- ZnV3 (Pm-3n, no. 223), lattice fixed to that of V3Au: PBEsol minimum optical phonon frequency ω_min at the Γ point (imaginary modes negative) 117.8 cm⁻¹
- Ga4C2SSe (I-4, no. 82): HSE06 volume per atom 16.4 Å^3/atom
- ScSbSe3 (P21/m): r²SCAN+D3(BJ) minimum optical phonon frequency ω_min at the Γ point (imaginary modes negative) 52.05 cm⁻¹
- AuAgNa2Se2 (P-6m2, no. 187): r2SCAN lattice parameter a 4.453 Å, c-axis length 7.930 Å, D_calc 6.204 g/cm^3, nearest-neighbor distance averaged over all atoms 2.795 Å
- GaAl3P3Sb (P3m1): GFN1-xTB (tight binding) bulk modulus K 70 GPa
- InZr2N MAX phase, (0001) biaxial strain, ε = -1.5%: HSE06 volume per atom 17.0 Å^3/atom
- silver sesquioxide (Ag2O3) (Fdd2, no. 43): r²SCAN+D4 calculated bandgap 0.71 eV
- Ba2SSe (R-3m, no. 166): r2SCAN D_calc 4.595 g/cm^3, nearest-neighbor distance averaged over all atoms 3.249 Å, lattice parameter a 4.618 Å, c-axis length 22.64 Å, Ba-site bond length averaged over the 6 nearest neighbours 3.267 Å
- B2 CoGa (Pm-3m): PET-OMAD-S (machine-learned potential) (remark: without LO-TO splitting) highest Γ-point phonon frequency 237 cm⁻¹
- NiCo3Si8 (Pm-3m, no. 221), (110) biaxial strain, ε = +4.5%: r²SCAN+rVV10 calculated bandgap 0.00 eV
- Ba4Cl3FAt4 (I-42m): SCAN+rVV10 volume per atom 35.0 Å^3/atom
- Mg3BeSe2Te2 (Pmm2, no. 25): PET-OMat-S+D3(BJ) (machine-learned potential) (remark: without LO-TO splitting) highest Γ-point phonon frequency 466 cm⁻¹
- SnCoMn2 (F-43m, no. 216), (111) biaxial strain, ε = -1%: AM05 (remark: doubtful: the run may have ended in a false, metastable or unconverged electronic or spin state) net spin moment 1.92 Bohr magnetons per atom; vs experiment: unstrained SnCoMn2 (F-43m): saturation moment per atom 0.745 μB (polycrystal, 5 K, SQUID)
- Rh3Ta (P63/mmc, no. 194): LAK volume per atom 15.1 Å^3/atom; vs experiment: Rh3Ta (Pm-3m): volume 14.38 Å³/atom (diffraction)
- alpha-Ti (P63/mmc), +5.4% shear strain between [0001] and [11-20]: r2SCAN nearest-neighbor distance averaged over all atoms 2.808 Å, shortest Ti–X distance (X in the first shell) 2.808 Å, maximum distance from Ti to its first-shell neighbors 2.937 Å
- BeGeAs2 (I-42d): PET-OMAD-S (machine-learned potential) C44 59.67 GPa, ν (Hill average) 0.225, longitudinal acoustic velocity (polycrystalline average) 5.190 km/s, transverse acoustic velocity vT in polycrystalline form 3.092 km/s, Debye temperature from elastic constants 377.9 K
- tantalum disilicide (TaSi2) (Cmcm, no. 63): PET-OMAD-S (machine-learned potential) (remark: doubtful: it relaxed to a cell whose proportions differ from the given one's by over 8%) minimum optical phonon frequency ω_min at the Γ point (imaginary modes negative) 81.17 cm⁻¹
- Ag2B2Te2SSe (C2): HSE06 D_calc 6.083 g/cm^3, nearest-neighbor distance averaged over all atoms 2.219 Å, lattice parameter a 10.82 Å, lattice constant b 6.235 Å, c-axis length 5.628 Å, lattice angle β of the conventional cell 119.7 deg
- LuYCsF7 (Amm2, no. 38): HSE12 calculated smallest direct gap 9.471 eV
- Al2CuAg (I4/mmm, no. 139): PBEsol minimum optical phonon frequency ω_min at the Γ point (imaginary modes negative) 104.9 cm⁻¹
- WNb3Ta2 (Cm, no. 8): optPBE-vdW volume per atom 17.9 Å^3/atom
- AuBa2P (R-3m, no. 166): PET-MAD-S 1.6+D3(BJ) (machine-learned potential) C44 23.47 GPa, ν (Hill average) 0.281, longitudinal acoustic velocity (polycrystalline average) 3.175 km/s, transverse acoustic velocity vT in polycrystalline form 1.753 km/s, Debye temperature from elastic constants 177.0 K
- molybdenum(VI) sulfide (MoS3) (Imma, no. 74), (001) biaxial strain, ε = -1%: r2SCAN lattice parameter a 6.761 Å, lattice constant b 7.974 Å, c-axis length 5.686 Å, D_calc 4.163 g/cm^3, nearest-neighbor distance averaged over all atoms 2.228 Å, shortest Mo–X distance (X in the first shell) 2.319 Å
- Bi5Ti2O12 (C2/m, no. 12): BEEF-vdW ΔHf -1.82 eV atom⁻¹